Computed values

We ran PBEsol on Ti4Si3Ge (space group Cmmm) (remark: without LO-TO splitting) and found that its highest optical phonon frequency at Γ is 386 cm^-1.
When ZrAlGa2 (space group #123) is calculated with HSE06 (remark: without LO-TO splitting), the highest optical phonon frequency at Γ is 290 cm^-1.
When Ti5Al (space group #65) is calculated with PBEsol (remark: without LO-TO splitting), the highest optical phonon frequency at Γ is 303 cm^-1.
When Rb2Ag2HfS4 (space group #21) is calculated with PET-OMat-S (machine-learned potential) (remark: without LO-TO splitting), the highest optical phonon frequency at Γ is 360 cm^-1.
We ran SevenNet-0 (machine-learned potential) on ZnRhF6 (space group #148) (remark: without LO-TO splitting) and found that its highest optical phonon frequency at Γ is 581 cm^-1.
When tetrarooseveltite (BiAsO4) is calculated with PET-OMAD-S (machine-learned potential) (remark: without LO-TO splitting), the highest optical phonon frequency at Γ is 759 cm^-1.
We ran AM05 on Ti2ZnN MAX phase (+2.4% uniaxial strain parallel to [1-100]) (remark: without LO-TO splitting) and found that its highest optical phonon frequency at Γ is 639 cm^-1.
We ran vdW-DF-C09 on AlTe (space group Fm-3m) (+0.75% uniaxial strain along [001]) (remark: without LO-TO splitting) and found that its highest optical phonon frequency at Γ is 150 cm^-1.
We ran PBEsol on SrLa2YRu (space group #123) (remark: without LO-TO splitting) and found that its highest optical phonon frequency at Γ is 156 cm^-1.
We ran PBEsol on Ti2VB2 (space group P4/mbm) (remark: without LO-TO splitting) and found that its highest optical phonon frequency at Γ is 722 cm^-1.
We ran PET-OMAD-S (machine-learned potential) on PbS (space group #11) (at 1.5 gigapascals) (remark: without LO-TO splitting) and found that its highest optical phonon frequency at Γ is 245 cm^-1. Experimentally, PbS (Fm-3m) at ambient pressure has a highest zone-centre phonon of 65 cm⁻¹ (at 300 K).
When PbGe2Si5 (space group #156) is calculated with PBEsol (remark: without LO-TO splitting), the highest optical phonon frequency at Γ is 461 cm^-1.
When Na2CdI4 (space group Cmmm) is calculated with PBEsol (remark: without LO-TO splitting), the highest optical phonon frequency at Γ is 169 cm^-1.
When MgCdZn2O4 (space group #38) is calculated with PET-OMAD-S (machine-learned potential) (remark: without LO-TO splitting), the highest optical phonon frequency at Γ is 570 cm^-1.
We ran PBEsol on Nb2Ta3 (space group #12) (remark: without LO-TO splitting) and found that its highest optical phonon frequency at Γ is 181 cm^-1.
When AlGeTe3 (space group #162) is calculated with LDA (remark: without LO-TO splitting), the highest optical phonon frequency at Γ is 291 cm^-1.
When TiCrSi3C5 (space group P3m1) is calculated with HSE06 (remark: without LO-TO splitting), the highest optical phonon frequency at Γ is 850 cm^-1.
When CdZn3S3Te (space group #156) (+0.75% uniaxial strain parallel to [1-100]) is calculated with r2SCAN (remark: without LO-TO splitting), the highest optical phonon frequency at Γ is 332 cm^-1.
When BaPtZn2Sn (space group #107) is calculated with HSE06 (remark: without LO-TO splitting), the highest optical phonon frequency at Γ is 160 cm^-1.
We ran PBEsol on MgTaIrZn (space group #216) (remark: without LO-TO splitting) and found that its highest optical phonon frequency at Γ is 309 cm^-1.
When CuPN2 (space group I-42d) (-2.4% biaxial strain in the (110) plane, other dimensions held) is calculated with r2SCAN (remark: without LO-TO splitting), the highest optical phonon frequency at Γ is 1066 cm^-1.
When zinc-blende SiGe (space group F-43m) is calculated with PBEsol (remark: without LO-TO splitting), the highest optical phonon frequency at Γ is 407 cm^-1. In experiments on Si0.5Ge0.5 (diamond-type random alloy, Fd-3m), the highest zone-centre phonon is 490 cm⁻¹ (film, 300 K, Raman scattering).
When Sc2CrMn2Fe (space group C2/m) is calculated with MACE-MPA-0 (machine-learned potential) (remark: without LO-TO splitting), the highest optical phonon frequency at Γ is 300 cm^-1.
When Ta4NiIr7 (space group #12) is calculated with r2SCAN (remark: without LO-TO splitting), the highest optical phonon frequency at Γ is 208 cm^-1.
When 9R-ZnS (space group R3m) is calculated with PBEsol (remark: without LO-TO splitting), the highest optical phonon frequency at Γ is 337 cm^-1. Experimentally, ZnS (F-43m) has a highest zone-centre phonon of 277 cm⁻¹ (Raman scattering at room temperature).
When Sn3STe2 (space group #8) is calculated with PET-OMat-S (machine-learned potential) (remark: without LO-TO splitting), the highest optical phonon frequency at Γ is 182 cm^-1.
We ran rVV10 on Ga2Se2S (space group #8) (-3% equibiaxial strain in (100)) (remark: without LO-TO splitting) and found that its highest optical phonon frequency at Γ is 337 cm^-1.
When MgPt3O8 (space group #166) is calculated with r2SCAN+D3(BJ) (remark: without LO-TO splitting), the highest optical phonon frequency at Γ is 623 cm^-1.
We ran PBEsol on NbRuIrCo (space group #47) (at 6 gigapascals) (remark: without LO-TO splitting) and found that its highest optical phonon frequency at Γ is 224 cm^-1.
When Mg2Cd3S5 (space group #160) (at 0.5 gigapascals) is calculated with r2SCAN (remark: without LO-TO splitting), the highest optical phonon frequency at Γ is 396 cm^-1.
When MgTi2Ir3 (space group #123) is calculated with PBEsol (remark: without LO-TO splitting), the highest optical phonon frequency at Γ is 330 cm^-1.
We ran PBEsol on FeAl (space group #74) (at 4 gigapascals) (remark: without LO-TO splitting) and found that its highest optical phonon frequency at Γ is 421 cm^-1.